First-principles data

Calculations on CrRh2(0001) surface [P63/mmc, #194] (film 6.4 angstroms in thickness) with DFT-LDA (remark: doubtful: it includes the strain energy of another functional's geometry) yield a surface formation energy of 1.84 J m-2.
Calculations on Mn substituting for Ti in TiFe4Au [F-43m] (1 in 4) with DFT-LDA (remark: doubtful) yield an average DOS within approximately ±0.4 eV of the Fermi level of 1.170 states/eV per atom, a near-EF spin polarization of -18.73 %, a net magnetic moment of the simulation cell (spin only) of 31.59 μ_B and a largest on-site spin moment of 3.167 μ_B.
With r²SCAN+D3(BJ)-ATM, we obtain for AuCuZn2(100) surface [Pmmn, #59] (film 6.6 angstroms in thickness) a work function of 4.67 eV.
With HSE06 hybrid DFT, we obtain for a S atom occupying an As lattice site (S(As)) (site 2 of 6) in In6GaPAs6 [Cm, #8] (substituted fraction x = 1/18) (remark: doubtful) a substitution energy E_sub of 0.25 eV.
With HSE06 hybrid DFT, we obtain for Hf4Zr4C4N [C2/m, #12] a calculated energy gap of 0.00 eV.
Calculations on HfV8MoW2 [P3m1, #156] with DFT-LDA (remark: doubtful: it includes the strain energy of another functional's geometry) yield a HfV8W3–HfV8Mo3 mixing energy (P3m1 endmembers as reference) of 0.170 meV/atom.
With HSEsol, we obtain for MoCrAsP3 [Cm, #8] a calculated energy gap of 0.00 eV.
Calculations on an O atom occupying a N lattice site (O(N)) (site 2 of 2) in Nb2CN [P-6m2, #187] (substituted fraction x = 1/12) with r2SCAN meta-GGA yield a substitution energy E_sub of -1.72 eV.
Calculations on the (111) surface of Fe2Rh6B [Fm-3m] (4.5 Å film) with HSE06 hybrid DFT yield an average DOS within approximately ±0.2 eV of the Fermi level of 0.414 states/eV per atom, a near-EF spin polarization of -19.86 % and a largest on-site spin moment of 3.747 μ_B.
With HSE06 hybrid DFT, we obtain for Rb2OsO2F4 [C2/m, #12] (remark: doubtful) a calculated largest eigenvalue gap in the neighborhood of the Fermi level of 3.192 eV.
With r²SCAN+D3(BJ), we obtain for a two-dimensional (2D) nanosheet of WSSe [Pmma, #51] (2 monolayers) a valence band maximum below the vacuum level of 5.29 eV.
Calculations on Ru substituting for Ir (next to 3 Al and 6 Th) in ThIrAl [P31m] (1 in 9) with DFT-LDA yield an average DOS within approximately ±0.4 eV of the Fermi level of 0.647 states/eV per atom.
Measurements on undoped LaTaN2O (alloy, C2/m) find a band gap of 1.9 eV (optical measurement). With HSE06 hybrid DFT, we obtain for C substituting for N (6-fold site) in LaTaN2O [Pmc21] (1 in 16) a calculated largest eigenvalue gap in the neighborhood of the Fermi level of 1.249 eV, a calculated gap between the highest occupied and lowest unoccupied levels of 1.249 eV, a net magnetic moment of the simulation cell (spin only) of 1 μ_B and a largest on-site spin moment of 0.383 μ_B.
Calculations on Zn4Te3Se [R-3m, #166] with DFT-LDA (remark: doubtful: it includes the strain energy of another functional's geometry) yield a ZnTe–ZnSe mixing energy (R-3m endmembers as reference) of 7.220 meV/atom.
Calculations on Si3GeS4 [Cm, #8] with PBEsol+D3(BJ) (remark: doubtful: it includes the strain energy of another functional's geometry) yield a SiS–GeS mixing energy (Cmc21 endmembers as reference) of 2.361 meV/atom.
With DFT-LDA, we obtain for Ca2Ni2Ge [C2/c, #15] an average DOS within approximately ±0.2 eV of the Fermi level of 0.572 states/eV per atom.